We ran PBE+D3(BJ) on Ta2PdS6 [C2/m] (+1.5% uniaxial deformation along [010]) and found that its mean density of states in a window of roughly ±0.2 eV centred on EF is 0.117 states/eV per atom, its strain energy per atom is 2.179 meV per atom and its σ_uniaxial (tensile > 0) is 2.604 GPa.
We ran DFT-LDA on BaSrF4 [P4/nmm] ((001) in-plane biaxial strain of +0.5%) and found that its strain energy per atom is 0.366 meV per atom and its average in-plane stress (tensile positive) is 0.679 GPa.
When Zn2GeSnO6 [R3] is calculated with rigid-ion Morse (force field) (remark: without LO-TO splitting), the highest Γ-point phonon frequency is 809 cm-1.
We ran GGA-PBEsol on NaCuSe [P4/nmm] (+2.4% axial strain along [110] at fixed cross-section) (remark: doubtful) and found that its σ_uniaxial (tensile > 0) is 1.557 GPa.
We ran r²SCAN on antifluorite Li2Te [Fm-3m] and found that its orientationally averaged effective hole mass (harmonic average) is 0.499 m_0.
In experiments on CrSb (P63/mmc) at ambient pressure, the volume is 19.88 Å³/atom (diffraction). We ran MACE-MPA-0 (machine-learned potential) on CrSb [P6_3/mmc] (under 7.5 GPa pressure) and found that its atomic volume is 19.2 Å3/atom.
We ran GGA-PBE on K2TaNbO6 [P4/mmm] and found that its atomic volume is 13.0 Å3/atom.
We ran GGA-PBE on CoCu [R-3m] (+0.75% uniaxial strain along [11-20]) and found that its magnetic moment is 0.79 Bohr magnetons per atom.
We ran PET-OMat-S (machine-learned potential) on Li7TaO6 [R3] (-0.75% uniaxial deformation along [1-100]) and found that its strain energy per atom is 0.214 meV per atom and its σ_uniaxial (tensile > 0) is -0.973 GPa.
When TaMoSTe3 [P3m1] is calculated with r²SCAN+rVV10, the mean density of states in a window of roughly ±0.2 eV centred on EF is 0.575 states/eV per atom.
We ran PBE+D3 on ZnHgSeTe [Pmm2] ((100) in-plane biaxial strain of +1%) and found that its strain energy per atom is 1.252 meV per atom and its average in-plane stress (tensile positive) is 0.825 GPa.
When BaPbTi2O6 [Pmm2] ([001]–[010] shear strain: +1.5%) is calculated with GGA-PBEsol (remark: doubtful), the orientationally averaged effective hole mass (harmonic average) is 0.884 m_0.
When HfTiO4 [I-4m2] is calculated with PBE+U, the atomic volume is 13.2 Å3/atom.
When MgAg [Cmcm] is calculated with PET-MAD-S 1.6 (machine-learned potential) (remark: without LO-TO splitting), the highest Γ-point phonon frequency is 218 cm-1.
We ran WC on a sheet of ZrSnS2Se2 (+1.2% biaxial strain in its plane) and found that its theoretical band-gap energy is 0.00 eV.
We ran HSE06@PBE on SnSi3C4 [P-43m] (-0.8% uniaxial deformation along [111]) and found that its theoretical band-gap energy is 2.45 eV.